Task: estimate the r²SCAN, against HSE06's band edges result for Ni_i in c-Zr3N4.
Answer: defect's donor level, below the conduction-band bottom 1.07 eV and defect's deepest level, from the nearer band edge 0.50 eV

Q: What does DFT-r2SCAN give for Mo2BC in #63?
A: The shear modulus is 196 GPa and the Young's modulus is 491 GPa.
In the lab, it shows a Young's modulus of 460 GPa (orthorhombic).

Task: estimate the DFT-r2SCAN result for L12 LaSn3 in Pm-3m.
Answer: bulk modulus 59 GPa
Experiment gives it a bulk modulus of 51.5 GPa (295 K, from elastic constants of the neutron phonon dispersion).

Q: What does DFT-r2SCAN give for MnPd5 in P-62m?
A: The shear modulus is 52 GPa and the Young's modulus is 142 GPa.

Q: What does r²SCAN+rVV10 give for Bi2SnTe4(0001) in #166?
A: The semilocal electron affinity is 4.38 eV and the semilocal ionisation energy is 4.92 eV.

Q: What does r²SCAN+rVV10 give for Th2Sb3Se in #99?
A: The shear modulus is 43 GPa and the Young's modulus is 110 GPa.

Q: What does DFT-PBEsol give for TaNiGe in #62?
A: The resistivity times mean free path is 19.2 10⁻¹⁶ Ω m², the resistivity times mean free path, along the best axis is 14.1 10⁻¹⁶ Ω m², the resistivity times mean free path, along the worst axis is 23.9 10⁻¹⁶ Ω m² and the spin polarisation of the current, negative for the minority spin is 0.00 %.

Q: What does DFT-r2SCAN give for RhPd3Si8(100) in #221?
A: The work function is 4.43 eV.

Task: estimate the r²SCAN+rVV10 result for Rb2AgNbSe4 in Fddd.
Answer: density 4.52 g/cm³, energy above competing phases -26 meV/atom and cohesive energy 3.88 eV/atom

Task: estimate the DFT-HSE06 result for Ga27Sb26N in #1.
Answer: net moment 0.00 μB per atom

Task: estimate the DFT-r2SCAN result for GaZr7N8 in #225.
Answer: volume 11.8 Å³ per atom

Task: estimate the DFT-r2SCAN result for Ti6Ni2N in C2/m.
Answer: adsorption energy of H by r2SCAN -1.14 eV

Q: What does DFT-r2SCAN give for Cs12Au6Sn in #204?
A: The density is 4.79 g/cm³, the energy above competing phases is 39 meV/atom, the cohesive energy is 1.93 eV/atom and the states at Fermi level is 0.17 per eV per atom.

Q: What does r²SCAN+U give for CaV4O10 in #2?
A: The energy of formation is -2.59 eV per atom.

Q: What does G0W0@r²SCAN (with r²SCAN's spin-orbit coupling added) give for rock-salt SrSe?
A: The calculated least direct gap by G0W0 with spin-orbit coupling is 4.52 eV and the calculated excess of the least direct gap over the band gap by G0W0 with spin-orbit coupling is 0.64 eV.

Q: What does r²SCANh give for Bi15AlZr8O40 in #1?
A: The volume is 13.3 Å³ per atom.

Task: estimate the DFT-r2SCAN result for Bi3Cu4InW8O32 in #2.
Answer: energy of formation -1.91 eV per atom

Task: estimate the r²SCAN+rVV10 result for the (11-20) surface of K2PbCr2O8 in R-3m (against: GaAs) (remark: the crystal distorts in a learned potential).
Answer: semilocal ionisation energy 7.42 eV and semilocal electron affinity 4.76 eV

Q: What does HSE06+D3 give for Sb(SeO4)F3 in #19?
A: The net moment is 0.00 μB per atom.

Q: What does DFT-r2SCAN give for TiNi4Ga3 in #229?
A: The volume is 12.2 Å³ per atom.

Task: estimate the r²SCAN+rVV10 result for MgInBr3 in #62.
Answer: net moment 0.00 μB per atom

Task: estimate the DFT-HSE06 result for CaMgZnN2 in #156.
Answer: calculated least direct gap 2.39 eV, density 4.15 g/cm³ and energy above competing phases -13 meV/atom
As measured, CaMgZnN2 (alloy, P-3m1) has a band gap of 2.45 eV (300 K, band-to-band photoluminescence peak).

Q: What does DFT-r2SCAN give for Mg2RhCu3 in #166?
A: The volume is 14.4 Å³ per atom.

Task: estimate the DFT-r2SCAN result for Dy4Zr3SnO14 in #166.
Answer: volume 13.0 Å³ per atom

Task: estimate the DFT-r2SCAN result for interstitial Li in Ni2Pd in I4/mmm.
Answer: voltage for one added Li atom -1.98 V, volume that one added Li atom takes up 14.1 Å³ and change of the cell's net moment with one Li atom added 0.64 μB

Task: estimate the DFT-HSE06 result for La2CuTe4 in #4.
Answer: calculated band gap 0.00 eV

Task: estimate the DFT (LDA) result for FeB-type TiSi in #62.
Answer: volume 14.2 Å³ per atom

Q: What does DFT-r2SCAN give for AuAlS2 in P3m1?
A: The energy of formation is -0.68 eV per atom.

Task: estimate the DFT-r2SCAN result for Ti2FeSi2(20-1) in #12.
Answer: adsorption energy of OH by r2SCAN -1.41 eV, adsorption energy of Cl by r2SCAN -2.01 eV and adsorption energy of Cl less that of OH by r2SCAN -0.602 eV

Task: estimate the DFT-r2SCAN result for Ga2Al2GeO8(20-1) in #12.
Answer: ionization potential 8.24 eV

Q: What does DFT-r2SCAN give for Li2Y2B2TeO10 in P21/c?
A: The energy of formation is -2.65 eV per atom.

Q: What does r²SCAN+rVV10 give for LiSi2As3 in #9?
A: The net moment is 0.00 μB per atom.